Computed values

r²SCAN+rVV10 run on CaS3Sr2 (Immm), at 600 kelvin finished: a-axis lattice thermal conductivity = 4.6 W/m·K, κL,b = 4.5 W/m·K, lattice thermal conductivity κl in the c direction = 3.7 W/m·K
PBEsol+U run on CaCrF6 (R-3) finished: static dielectric constant ε0 = 6.4
r²SCAN run on As2Fe2Sr (I4/mmm) finished: pressure shift rate of the highest-frequency vibrational mode = 5.7 cm-1/GPa, Grueneisen coefficient of the highest-lying vibrational mode = 1.33, smallest Gruneisen parameter of phonon modes at 50 cm-1 and above = 0.8, K = 60 GPa [lab value: bulk modulus 63.63 GPa (powder, 295 K, synchrotron X-ray diffraction in helium)]
r²SCAN run on GeMg6O8 (Fm-3m) finished: ΔHf = -2.77 eV per atom
r²SCAN+U run on Fe2O9S2 (C2/m) (remark: without LO-TO splitting) finished: highest phonon wavenumber at q = 0 (without LO–TO splitting) = 1208 1/cm
r²SCAN + SOC run on NaYTiO4 (Pbcm), holes finished: Seebeck coefficient S at T = 600 K and doping concentration 1e+18 cm⁻³ = 741 μV/K, Seebeck coefficient S at T = 600 K and doping concentration 1e+19 cm⁻³ = 543 μV/K, Seebeck coefficient S at T = 600 K and doping concentration 1e+20 cm⁻³ = 351 μV/K, Seebeck coefficient S at T = 600 K and doping concentration 1e+21 cm⁻³ = 200 μV/K
r²SCAN + SOC run on AlMnSi (Pnma), mobile electrons (remark: The undoped crystal's own electrons and holes change the coefficient by 10 μV/K or more up to 10¹⁸ per cm³ at 600 K and up to 10¹⁹ at 900 K, and the second set's often at heavier doping and lower temperature too. Those values hang on the gap, and on giving electrons and holes the same relaxation time) finished: Seebeck coefficient S at T = 900 K and doping concentration 1e+18 cm⁻³ = -145 μV/K, Seebeck coefficient S at T = 900 K and doping concentration 1e+19 cm⁻³ = -435 μV/K, Seebeck coefficient S at T = 900 K and doping concentration 1e+20 cm⁻³ = -426 μV/K, Seebeck coefficient S at T = 900 K and doping concentration 1e+21 cm⁻³ = -234 μV/K
r²SCAN + SOC run on Pt3Rb2S4 (Fmmm) finished: relaxation-time-normalized electrical conductivity of the undoped crystal parallel to the a axis at 900 K = 0.00081 ×10¹⁸ per Ω m s, intrinsic b-axis conductivity normalised by the relaxation time τ at 900 K = 0.00052 ×10¹⁸ per Ω m s, σc/τ (undoped, 900 K) = 0.00058 ×10¹⁸ per Ω m s